InVTe2O8 (P21/c): calculated and measured properties

Density: calculated: r2SCAN+U+rVV10 5.48 g/cm³; r2SCAN+rVV10 5.48 g/cm³ | expt.: 5.391 g/cm³ (X-ray density)
Volume: calculated: r2SCAN+U+rVV10 13.86 Å³/atom; r2SCAN+rVV10 13.86 Å³/atom | expt.: 14.09 Å³/atom (200 K, diffraction)